Calculations on MgZrN2 (R-3m) with DFT (r2SCAN) yield a volume of 11.5 Å³ per atom.

Calculations on Mg2ZnTe3 (Cc, no. 9) with r2SCAN+rVV10 yield a volume of 31.6 Å³ per atom.

Experiment gives FeNbO4 (P2/c) a volume of 10.82 Å³/atom (diffraction). With hybrid DFT (HSE06), we obtain for monoclinic FeNbO4 (P2/c) a volume of 10.8 Å³ per atom.

As measured, CaNb2O4 (Pbcm) has a volume of 12.55 Å³/atom (diffraction). With hybrid DFT (HSE06), we obtain for CaNb2O4 (Pbcm, no. 57) a volume of 12.5 Å³ per atom.